Formula  Symmetry  Case  observed  Functional  Remark  Result
In4Ga3AlAs8  P-4m2  -  -  TASK  -  strong-absorption onset (α = 10 μm⁻¹) 2.345 eV; imaginary refractive index (193 nm) 2.357
ordered Ge2.5Si0.5C2  Cm  -  -  GAM  doubtful: it includes the strain energy of another functional's geometry  enthalpy of formation 0.7 eV per atom
CdHgZn6Te8  Cm  +1.5% uniaxial strain along [010]  -  PBEsol  -  calculated band gap 0.6 eV
Nb2GaC  R-3m  -  -  r2SCAN  -  bulk modulus B 176 GPa
Ti4Ta4TeSe3  I4mm  on the lattice of Hf4Ta4TeSe3  -  rVV10  -  calculated band gap 0.0 eV
HfZr3Ni2Ge2Si2  Cm  at 10 GPa  -  r2SCAN  -  calculated band gap 0.0 eV
MgSc2HfO6  R-3  -  -  r2SCAN  -  calculated lowest direct bandgap 5.285 eV
barium zirconate (BaZrO3)  I4/mcm  +6.75% shear strain between [110] and [001]  unstrained BaZrO3 (cubic perovskite, Pm-3m): smallest direct gap 4.86 eV (UV-visible transmittance)  DD-PBE0  -  calculated lowest direct bandgap 4.738 eV
FeIr3  Pm-3m  +1.6% uniaxial strain along [001]  -  PBEsol+SOC  -  electronic DOS in a window of about ±0.4 eV centered on the Fermi energy 1.093 states/eV per atom; largest local magnetic moment (spin contribution) 2.258 Bohr magnetons; maximum absolute local orbital moment 0.109 Bohr magnetons
Ti2Nb4Mo8AlAg  C2/m  +1.6% uniaxial strain along [100]  -  PBEsol  -  electronic DOS in a window of about ±0.4 eV centered on the Fermi energy 0.979 states/eV per atom; elastic strain energy 2.715 meV per atom; applied uniaxial stress (σ > 0 for tension) 3.474 GPa
HfNbVTe6  P3m1  -  -  optB88-vdW  -  net spin moment 0.1 μB/atom
PbSn2ZnTe4  P4mm  -  -  PBEsol  -  cell volume per atom 30 A^3/atom
Ti2CoAl5  C2/m  -  -  LAK  -  electronic DOS in a window of about ±0.2 eV centered on the Fermi energy 0.544 states/eV per atom
La2Bi2In2O  I4/mmm  -  -  r2SCAN  -  electronic DOS in a window of about ±0.2 eV centered on the Fermi energy 0.527 states/eV per atom; Hill-averaged shear modulus G_H 13.73 GPa; Young's modulus (Voigt–Reuss–Hill average) 37.16 GPa; C11 53.10 GPa; C12 31.73 GPa; C13 29.12 GPa
ZnPbO3  R32  -  -  SevenNet-l3i5 (machine-learned potential)  -  Hill-averaged shear modulus G_H 41.93 GPa; Young's modulus (Voigt–Reuss–Hill average) 113.2 GPa; C11 206.0 GPa; C12 113.7 GPa; C13 83.84 GPa; C33 172.2 GPa
HfZrGe2O8  P-42m  -  -  PBEsol  -  enthalpy of formation -2.5 eV per atom
PbMnWO6  P312  on the lattice of BaMnWO6  -  PBEsol  -  bulk modulus B 78 GPa
2H-NbSe2  P63/mmc  -1% uniaxial strain along [11-20]  -  vdW-DF3-opt1  -  electronic DOS in a window of about ±0.2 eV centered on the Fermi energy 0.953 states/eV per atom; elastic strain energy 0.853 meV per atom; applied uniaxial stress (σ > 0 for tension) -1.282 GPa
Ta2OsIr2NiZn2  C222  at 10 GPa  -  r2SCAN  -  electronic DOS in a window of about ±0.4 eV centered on the Fermi energy 0.386 states/eV per atom
ScBi2O4Cl  P4/mmm  -  -  HSE06  -  electron effective mass m* 0.28 mₑ
Ag8Fe  I4/mmm  -  -  PBEsol  not the ground state  bulk modulus B 122 GPa
silver tetracyanoborate (AgBC4N4)  P-43m  at 3 GPa  -  GLLB-SC  doubtful  directionally averaged hole effective mass (harmonic mean) 3.716 mₑ
C3I3N3  R-3c  -  -  LDA  doubtful  directionally averaged hole effective mass (harmonic mean) 1.436 mₑ
NaYCo4O8  F-43m  -3% biaxial strain in the (001) plane  -  PBEsol  -  calculated lowest direct bandgap 0.904 eV
AuCu2Ag  P4/mmm  -  -  OFR2  -  electronic DOS in a window of about ±0.2 eV centered on the Fermi energy 0.262 states/eV per atom; avg. Fermi velocity v_F 8.848 10⁵ m/s
YScNb3C4  Cm  +1.2% biaxial strain in the (001) plane  -  r2SCAN  -  unit-cell edge length a 10.79 Å; b 3.247 Å; unit-cell parameter c 8.068 Å; crystal density 6.150 g/cm3; average nearest-neighbor distance 2.194 Å; minimum distance from Sc to its nearest neighbors 2.261 Å
CeRu2CP  Cmcm  +1.5% biaxial strain in the (001) plane  -  r2SCAN  -  longest Ce–X distance (X = first-shell neighbor) 2.679 Å; perpendicular strain ε_⊥ along the (001) normal -1.226 %
MoPt2Se6  C2/m  -  -  r2SCAN+rVV10  -  net spin moment 0.2 μB/atom
carbon disulfide (CS2)  Pbcn  at 6 GPa  -  SG4  -  calculated band gap 1.7 eV
NbIrCo  P63/mmc  -  -  r2SCAN+rVV10  -  electronic DOS in a window of about ±0.2 eV centered on the Fermi energy 0.722 states/eV per atom
YWO4  I41/a  -  -  r2SCAN  -  unit-cell edge length a 5.226 Å; unit-cell parameter c 10.96 Å; crystal density 7.469 g/cm3; average nearest-neighbor distance 1.936 Å; minimum distance from W to its nearest neighbors 1.863 Å; longest W–X distance (X = first-shell neighbor) 1.863 Å
Mg5Zr3  I4/mmm  -3% biaxial strain in the (001) plane  -  LAK  -  electronic DOS in a window of about ±0.2 eV centered on the Fermi energy 0.833 states/eV per atom